IrAg2CuAl4 [P3m1] was studied in HSE06 hybrid DFT (remark: without LO-TO splitting), where its top zone-centre optical mode equals 375 cm^-1.
CoPtSi4 [P4/mmm] was studied in PET-OMat-S (machine-learned potential), where its average volume per atom equals 14.4 Å³ per atom.
NaYIn2Cl6 [R3] was studied in DFT (PBEsol), where its average volume per atom equals 28.9 Å³ per atom.
AgPtNiZn [I-4m2] was studied in r2SCAN meta-GGA, where its average volume per atom equals 14.0 Å³ per atom.
Within r2SCAN meta-GGA, cubic BAs [F-43m] (-0.8% uniaxial strain along [110]) is found to have an average volume per atom of 13.6 Å³ per atom. Experimentally, unstrained BAs (F-43m) has a volume of 13.63 Å³/atom (diffraction).
Pb7S2SeTe4 [R3m] was studied in PET-MAD-S 1.6 (machine-learned potential), where its bulk modulus B0 equals 44 GPa.
Within BEEF-vdW, IrPtAl2 [Cmme] is found to have an electronic density of states near the Fermi level (within about 0.2 eV) of 0.468 states/eV per atom.
Within HISS+SOC, MoW2Rh5 [Amm2] is found to have an electronic density of states near the Fermi level (within about 0.4 eV) of 0.459 states/eV per atom and a ΔE_mix vs. Amm2 Mo3Rh5 and Amm2 W3Rh5 of -17.55 meV per atom.
Na2ZnO2 [I4/mmm] was studied in SevenNet-0 (machine-learned potential), where its elastic stiffness c11 equals 59.80 GPa, its elastic stiffness c12 equals 17.74 GPa, its elastic stiffness c13 equals 20.58 GPa, its elastic stiffness c33 equals 143.9 GPa and its elastic stiffness c44 equals -1.40 GPa.
Within r2SCAN meta-GGA, FeIn2Si [P63/mmc] (remark: doubtful: it relaxed to a cell whose proportions differ from the given one's by over 8%) is found to have a formation energy of 0.23 eV atom⁻¹.
C54 TiGe2 [Fddd] (+2% biaxial strain in the (100) plane) was studied in DFT-LDA, where its calculated bandgap equals 0.00 eV. Measurements on unstrained TiGe2 (Fddd) find a band gap of 0 eV (metallic, no gap).
Within r2SCAN meta-GGA, antiperovskite Mn3InN is found to have a lowest Γ-point phonon frequency excluding acoustic modes (imaginary reported as negative) of 156.8 cm^-1.
MgTe [R3m] was studied in PBEsol+D3(BJ), where its average volume per atom equals 32.4 Å³ per atom. In the lab, MgTe (P63mc) shows a volume of 32.42 Å³/atom (diffraction).
Within DFT (PBEsol), Mg3Nb2O8 [C2/m] is found to have an average volume per atom of 11.8 Å³ per atom.
In6GaPAs6 [R3m] was studied in HSE06 hybrid DFT (remark: doubtful: the gap is so narrow that the bands may be inverted), where its harmonic mean of the directional hole effective masses equals 0.071 m_e.
ramsdellite TiO2 (+2.4% biaxial strain in the (100) plane) was studied in r2SCAN meta-GGA (remark: without LO-TO splitting), where its top zone-centre optical mode equals 842 cm^-1. Experiment gives unstrained TiO2 (rutile, P42/mnm) a highest zone-centre phonon of 826 cm⁻¹ (Raman).
Within r2SCAN meta-GGA, ordered Sn0.25Si0.75 [R3m] (+0.8% biaxial strain in the (0001) plane) is found to have an average volume per atom of 23.8 Å³ per atom.
ScZrN [P-6m2] was studied in DFT (PBEsol), where its electronic density of states near the Fermi level (within about 0.2 eV) equals 0.364 states/eV per atom.
K2NiF4-type Rb2ZnF4 was studied in HSE06 hybrid DFT, where its calculated minimum direct energy gap equals 7.740 eV.
TaNb2Au6 [R-3m] was studied in optB88-vdW, where its calculated bandgap equals 0.00 eV.
Within DFT (PBEsol), ZrNiCuAl [P-3m1] is found to have an average volume per atom of 14.6 Å³ per atom.
Within B3PW91, CdHg4S4Se [R3m] is found to have a calculated bandgap of 0.72 eV.
Sr6N2BiSb [Fm-3m] was studied in DFT-LDA, where its average volume per atom equals 26.4 Å³ per atom.
Within DFT (PBEsol), ZrTi2InC [P4/mmm] (remark: without LO-TO splitting) is found to have a top zone-centre optical mode of 628 cm^-1.